{"compound": "orthorhombic K2SI3Br3", "space_group": "Fmm2", "system": "+0.8% biaxial strain in the (001) plane", "method": "HSE06 hybrid DFT", "calculated smallest direct gap [eV]": 1.865}
{"compound": "monoclinic MgSiN2", "space_group": "Cm", "system": "on the lattice of MgGeN2", "method": "TASK", "calculated smallest direct gap [eV]": 3.690, "experimental value": "MgSiN2 (Pna21): smallest direct gap 6.35 eV (film, optical transmittance)"}
{"compound": "monoclinic C10H10Br6IN2P", "space_group": "C2/m", "method": "DD-PBE0", "calculated smallest direct gap [eV]": 2.590}
{"compound": "TlPbI3", "space_group": "Cmcm", "method": "r2SCAN meta-GGA", "calculated smallest direct gap [eV]": 2.522, "experimental value": "band gap 2.3 eV"}
{"compound": "trigonal LaCuSeSO8", "space_group": "P3m1", "method": "HSE06 hybrid DFT", "calculated smallest direct gap [eV]": 2.360}
{"compound": "trigonal CdHgSSe", "space_group": "P3m1", "system": "-2.4% biaxial strain in the (0001) plane", "method": "HSE06 hybrid DFT", "calculated smallest direct gap [eV]": 0.691}
{"compound": "RbMgBiCl6", "space_group": "P312", "system": "at 3 GPa", "method": "HSE06 hybrid DFT", "calculated smallest direct gap [eV]": 4.984, "median energy of the optical transitions [eV]": 10.28}
{"compound": "monoclinic Ca2HgO2I2", "space_group": "C2/m", "method": "LAK", "calculated smallest direct gap [eV]": 2.938}
{"compound": "CsLiOsO4", "space_group": "I-4", "method": "vdW-DF3-opt1", "calculated smallest direct gap [eV]": 1.047}
{"compound": "monoclinic Ga2AlP3", "space_group": "Cm", "system": "+2% biaxial strain in the (010) plane", "method": "mBJ", "calculated smallest direct gap [eV]": 2.312}
{"compound": "SnPbGe4Si10", "space_group": "Amm2", "system": "+1.5% biaxial strain in the (010) plane, other dimensions held", "method": "GW (G₀W₀@r2SCAN)", "calculated smallest direct gap [eV]": 0.960}
{"compound": "trigonal Mg2PbZnS4", "space_group": "P3m1", "system": "on the lattice of Mg2HgZnS4", "method": "DFT-LDA", "calculated smallest direct gap [eV]": 1.675}
{"compound": "Sn2SSe", "system": "2D form, +2.25% biaxial strain in its plane", "method": "SCAN", "calculated smallest direct gap [eV]": 1.327}
{"compound": "rhombohedral P2O3", "space_group": "R3m", "method": "r2SCAN+rVV10", "calculated smallest direct gap [eV]": 4.502}
{"compound": "YTeCl", "system": "sheet", "method": "HSE06 hybrid DFT", "calculated smallest direct gap [eV]": 3.182}
{"compound": "monoclinic MgZn3Hg2Te6", "space_group": "C2", "system": "-0.8% biaxial strain in the (001) plane", "method": "optB88-vdW", "calculated smallest direct gap [eV]": 0.698}
{"compound": "monoclinic Ca2NbN3", "space_group": "C2/c", "system": "-1% biaxial strain in the (010) plane", "method": "HSE06 hybrid DFT", "calculated smallest direct gap [eV]": 3.479}
{"compound": "Ga4SnSb2Te", "space_group": "Fmm2", "system": "+0.8% biaxial strain in the (001) plane", "method": "HSE06 hybrid DFT", "calculated smallest direct gap [eV]": 0.272, "energy relative to the unstrained cell [meV/atom]": 1.251, "mean in-plane stress, positive in tension [GPa]": 0.870}
{"compound": "trigonal Li3LaAs2", "space_group": "P-3m1", "method": "DFT-LDA", "calculated smallest direct gap [eV]": 0.698}
{"compound": "triclinic C10H8Br2Cl2N2Pd", "space_group": "P-1", "method": "sX-LDA", "calculated smallest direct gap [eV]": 3.865, "hole mass (harmonic mean over directions) [m_e]": 1.557}
{"compound": "tetragonal Cs2ScBr5", "space_group": "P4/mmm", "system": "on the lattice of Cs2ScCl5", "method": "HSE12s", "calculated smallest direct gap [eV]": 4.232}
{"compound": "trigonal HgZn5S5Se", "space_group": "P3m1", "method": "RS-DDH", "calculated smallest direct gap [eV]": 2.121}
{"compound": "tetragonal AgBGeO4", "space_group": "I-4", "method": "vdW-DF2", "calculated smallest direct gap [eV]": 1.841}
{"compound": "N", "space_group": "P63/mmc", "system": "at 0.5 GPa", "method": "rev-vdW-DF2", "calculated smallest direct gap [eV]": 6.662, "experimental value": "N2 (Pa-3): optical gap 8.5 eV (film, 6 K, VUV absorption)"}
{"compound": "rhombohedral SrLa2SnO6", "space_group": "R-3", "method": "HSE06 hybrid DFT", "calculated smallest direct gap [eV]": 5.875, "hole mass (harmonic mean over directions) [m_e]": 1.127}
{"compound": "tetragonal NaGaGeSe4", "space_group": "I-4", "method": "r2SCANh", "calculated smallest direct gap [eV]": 3.166}
{"compound": "wurtzite MgS", "space_group": "P6_3mc", "method": "WC", "calculated smallest direct gap [eV]": 3.297}
{"compound": "C3H6N10O3", "space_group": "P1", "method": "HSE06+D3(BJ)", "calculated smallest direct gap [eV]": 2.552, "hole mass (harmonic mean over directions) [m_e]": 1.890}
{"compound": "monoclinic BaCaAl2O5", "space_group": "Cm", "system": "on the lattice of SrCaAl2O5", "method": "HSE06 hybrid DFT", "calculated smallest direct gap [eV]": 4.282, "median energy of the optical transitions [eV]": 11.46}
{"compound": "monoclinic AuInGeSe2S2", "space_group": "C2", "method": "DFT-LDA", "calculated smallest direct gap [eV]": 0.752}
{"compound": "orthorhombic AgAlSTe", "space_group": "I2_12_12_1", "method": "r2SCAN meta-GGA", "calculated smallest direct gap [eV]": 1.605}
{"compound": "triclinic ZnInGaSe3Te", "space_group": "P1", "system": "-1.2% uniaxial strain along [100]", "method": "DFT (PBEsol)", "calculated smallest direct gap [eV]": 0.992}